Calculated properties

| Crystal | Symmetry | Case | Theory | Remark | Result | experimental value |
|---|---|---|---|---|---|---|
| TaNi6In | P4/mmm | - | r2SCAN+rVV10 | - | calculated band gap Eg 0.0 eV | - |
| V2Pd5Pt | I4/mmm | - | vdW-DF2 | not the ground state | V/N 16 A^3/atom | - |
| lonsdaleite (carbon) | - | started as lonsdaleite | rev-vdW-DF2 | - | V/N 6 A^3/atom | volume 5.66 Å³/atom (diffraction) |
| Pt3Cu | P63/mmc | - | r²SCAN | - | heat of formation -0.1 eV atom⁻¹ | - |